Benchmark for C26H26Br2N4O2 (P-1)

### Volume
| source | value | notes |
|---|---|---|
| expt. | 10.23 Å³/atom | 173 K, diffraction |
| r2SCAN+rVV10 | 9.68 Å³/atom | calculated |